Sn₃C₂Ge [P3m1], at 12 GPa
functional: DFT (PBE)
calculated band gap: 0.0 eV

ScInGa₂O₆ [R3], ε_biax = +1.5% in the (0001) plane
functional: HSEsol
calculated band gap: 4.2 eV

defect chalcopyrite CdGa₂Te₄, +1.5% uniaxial deformation along [001]
functional: HSE06@PBE
calculated band gap: 1.6 eV

Nb₂O₅ [P2/m]
functional: PBE+D2
calculated band gap: 1.7 eV
experiment: band gap = 3.1 eV (monoclinic, powder, diffuse reflectance spectroscopy)

InGaAl₂O₆ [P3̄m1]
functional: DFT (r2SCAN)
calculated band gap: 3.4 eV

HfZr₃O₈ [P4̄2m], ε_biax = +2% in the (001) plane, all other strains zero
functional: HSE06@PBE
calculated band gap: 5.8 eV

ScAuF₄ [R3̄m]
functional: DFT-LDA
calculated band gap: 0.4 eV

L10 NiCu, ε_biax = -0.8% in the (001) plane
functional: DFT (PBE)
calculated band gap: 0.0 eV

Li₂TaNbO₆ [R3̄]
functional: DFT (r2SCAN)
calculated band gap: 3.2 eV

W₃TaS₄Se₄ [P3m1], ε_biax = +1.6% in the (0001) plane
functional: DFT (PBE)
calculated band gap: 0.0 eV

La₂ScIn₉ [P3̄m1], ε_biax = +1% in the (0001) plane
functional: WC
calculated band gap: 0.0 eV

Mg₃ZnO₄ [P3m1]
functional: GW (G₀W₀@PBEsol)
calculated band gap: 4.1 eV

WMoO₆ [P2₁], ε_biax = +2.4% in the (001) plane
functional: PBE0@PBE
calculated band gap: 3.5 eV

NaLi3Ta2Nb2O12 [Cm], -1.5% biaxial strain in the (001) plane
functional: optB88-vdW
calculated band gap: 3.5 eV

Y₃NbO₇ [Cmmm], at 5 GPa
functional: PW91
calculated band gap: 2.6 eV

Ba4P2FCl [C2/m]
functional: HSE06@PBE
calculated band gap: 1.8 eV

Co₃Ni₂Si₁₀ [Immm], ε_biax = -3% in the (100) plane, all other strains zero
functional: DFT (PBE)
calculated band gap: 0.0 eV

ScGa₂AlN₄ [Pm]
functional: DFT-LDA
calculated band gap: 2.7 eV

Hf₃Zr₂C₄N [Cm], ε_biax = -1% in the (100) plane
functional: DFT (PBE)
calculated band gap: 0.0 eV

HfMoCN [P3m1], ε_biax = +3% in the (0001) plane, all other strains zero
functional: WC
calculated band gap: 0.0 eV

SiO₂ [Pna2₁], +1.5% shear, axes [100] and [010]
functional: DFT (PBE)
calculated band gap: 5.6 eV
experiment: unstrained SiO2 (phase not stated): band gap = 9.0 eV (indirect)

tetragonal ZrO₂, +1.5% uniaxial deformation along [001]
functional: HSE06@PBE
calculated band gap: 6.1 eV
experiment: unstrained ZrO2 (tetragonal, P42/nmc): band gap = 5.8 eV

WMoSe₃Te [P3m1]
functional: hybrid DFT (HSE06)
calculated band gap: 1.1 eV

CsLiH₂O₂ [Pm], using the RbLiH₂O₂ cell parameters
functional: DFT (PBEsol)
calculated band gap: 3.3 eV

Pb₂ZrSnO₆ [P4/mmm]
functional: DFT (PBE)
calculated band gap: 2.0 eV

Cs₂AuGaCl₆ [Fm3̄m]
functional: HSE03
calculated band gap: 0.3 eV

WAl₂ [Fm3̄m], using the TaAl₂ cell parameters
functional: WC
calculated band gap: 0.0 eV

MnPdF₄ [Cmmm], antiferromagnetic order between adjacent (001) planes
functional: DFT (PBEsol)
calculated band gap: 0.0 eV

SiGe7 [Amm2]
functional: rev-vdW-DF2
calculated band gap: 0.0 eV

ScAlTe₂H₂ [Pmm2], at 16 GPa
functional: DFT (PBEsol)
calculated band gap: 0.0 eV

AuZn [Fd-3m]
functional: DFT (PBE)
calculated band gap: 0.0 eV
experiment: AuZn (CsCl type, Pm-3m): band gap = 0 eV (a metal, no gap)

MnZnCl₄ [Cmmm]
functional: DFT (PBE)
calculated band gap: 1.4 eV